DFT results

| formula | symmetry | system | method | average volume per atom [Å³/atom] | expt. |
|---|---|---|---|---|---|
| wurtzite ZnO | P63mc | - | r2SCAN | 11.9 | volume 11.90 Å³/atom (293 K, diffraction) |
| orthorhombic Co3Ni3Cu2 | Pmm2 | - | PBEsol | 10.6 | - |
| trigonal Ga2AlAs3 | P3m1 | - | PBEsol | 22.8 | - |
| wurtzite CdTe | P6_3mc | - | LDA | 33.1 | CdTe (F-43m): volume 34.01 Å³/atom (diffraction) |
| monoclinic Cd2SSe | Pm | uniaxial strain ε = -1% along [100] | PET-MAD-S 1.6 (machine-learned potential) | 27.0 | - |
| B2 RuGa | - | - | PBEsol | 13.4 | volume 13.64 Å³/atom (diffraction) |
| orthorhombic Ga3PAs2 | Imm2 | - | GFN1-xTB (tight binding) | 23.5 | - |
| FeCoB2 | P21/m | -1% biaxial strain in the (100) plane | PBEsol | 7.5 | - |
| MgCd2ZnS4 | P3m1 | - | SevenNet-l3i5 (machine-learned potential) | 23.9 | - |
| rhombohedral SnGe | R3m | +3% (0001) biaxial strain | MACE-MPA-0 (machine-learned potential) | 30.6 | - |
| 2H beta-GaSe | - | - | PET-OMAD-S+D3(BJ) (machine-learned potential) | 22.9 | volume 24.13 Å³/atom (diffraction) |
| cubic FeCoAgPb | F-43m | pressurized to 12 GPa | PBE | 15.2 | - |
| monoclinic SnGeTe2 | C2/m | C2/m-type ordering | PBEsol | 28.4 | - |
| monoclinic Zr2TiPdSi4 | Pm | -1.2% (010) biaxial strain | PBEsol | 15.9 | - |
| 3R-MoSSe | R3m | - | MACE-MPA-0+D3(BJ) (machine-learned potential) | 18.6 | - |
| InGa3P3As | P3m1 | - | GFN1-xTB (tight binding) | 23.4 | - |